TaHfBa2O6 (P4/mmm); PBE; mean atomic volume: 14 Å^3/atom
β-V2Zn2O7, pressure: 3 GPa; PBE; mean atomic volume: 12 Å^3/atom [experiment: V2Zn2O7 (C2/m) at ambient pressure: volume = 12.71 Å³/atom (diffraction)]
Pb2TiO6 (C222); SevenNet-l3i5 (machine-learned potential); mean atomic volume: 26 Å^3/atom
Cu2AgCo2 (R-3m); PBEsol; mean atomic volume: 12 Å^3/atom
MgCaTe2Se8 (I-4), pressure: 4 GPa; PET-MAD-S 1.6 (machine-learned potential); mean atomic volume: 25 Å^3/atom
GaVLi2O4 (P2/m); PBE; mean atomic volume: 9 Å^3/atom
SnO (C2/m); SCAN; mean atomic volume: 18 Å^3/atom [experiment: SnO (P4/nmm): volume = 17.46 Å³/atom (diffraction)]
HfMgSi2O7 (C2), +1.2% isotropic strain within the (010) plane; PBE; mean atomic volume: 12 Å^3/atom
NbTaAl2O8 (Cm), +0.75% isotropic strain within the (001) plane; MACE-MPA-0+D3(BJ) (machine-learned potential); mean atomic volume: 12 Å^3/atom
SnTiS4 (Imma), -0.5% [001] uniaxial strain; LDA; mean atomic volume: 20 Å^3/atom
beta-H2CdO2; MACE-MPA-0+D3(BJ) (machine-learned potential); mean atomic volume: 10 Å^3/atom [experiment: H2CdO2 (Cm): volume = 9.85 Å³/atom (diffraction)]
anatase-type SnO2 (I41/amd); PBE; mean atomic volume: 14 Å^3/atom [experiment: SnO2 (P42/mnm): volume = 11.92 Å³/atom (diffraction)]
TiSiO4 (P2), +0.75% uniaxial strain along [010]; rigid-ion Morse (force field); mean atomic volume: 16 Å^3/atom
FeCs2As2O7 (Cc); PBE+U; mean atomic volume: 22 Å^3/atom
K2NiF4-type SnSr2O4 (I4/mmm), +1% isotropic strain within the (100) plane; PBEsol; mean atomic volume: 15 Å^3/atom
Hg2STe (P3m1); PBEsol; mean atomic volume: 30 Å^3/atom
Sc4InN5 (C2/m), -1.5% uniaxial strain along [010]; PET-MAD-S 1.6 (machine-learned potential); mean atomic volume: 11 Å^3/atom
In7P5As2 (C2), C2 order with 52% unlike pairs; PBEsol; mean atomic volume: 26 Å^3/atom
S (P3121); PBE+D3(BJ); mean atomic volume: 24 Å^3/atom [experiment: S (Fddd): volume = 25.76 Å³/atom (298 K, diffraction)]
Te2SO9 (Cmmm), pressure: 4 GPa; PBE; mean atomic volume: 13 Å^3/atom
Ni3Co3Cu2 (R-3m), pressure: 5 GPa; PET-OMat-S (machine-learned potential); mean atomic volume: 11 Å^3/atom
VTi3Hf2N6 (Cm); PBEsol; mean atomic volume: 10 Å^3/atom
NbTi2CN2 (Amm2), +1% isotropic strain within the (100) plane; PET-OMAD-S (machine-learned potential); mean atomic volume: 10 Å^3/atom
InN, pressure: 4.5 GPa; GFN1-xTB (tight binding); mean atomic volume: 17 Å^3/atom [experiment: InN (P63mc) at ambient pressure: volume = 15.39 Å³/atom (diffraction)]
orthorhombic InS, pressure: 3 GPa; SevenNet-0 (machine-learned potential); mean atomic volume: 23 Å^3/atom [experiment: InS (Pnnm) at ambient pressure: volume = 23.29 Å³/atom (diffraction)]
CrS2 (I-42d); LDA (remark: doubtful: the cells may be in different spin or electronic states, so their differences needn't come from the stated change); mean atomic volume: 20 Å^3/atom
HfSnS4 (P2/m); optB88-vdW; mean atomic volume: 23 Å^3/atom
NiPd (Pm-3m); r2SCAN; mean atomic volume: 13 Å^3/atom
InGaTe2 (I222), -4.5% biaxial strain in the (001) plane; r2SCAN; mean atomic volume: 30 Å^3/atom
WMoS4 (P-6m2), +3% biaxial strain in the (0001) plane; PET-OMat-S+D3(BJ) (machine-learned potential); mean atomic volume: 18 Å^3/atom
Ag5In3 (Pm); PBE; mean atomic volume: 20 Å^3/atom
Pb8MgAu (C222); r2SCAN+rVV10; mean atomic volume: 29 Å^3/atom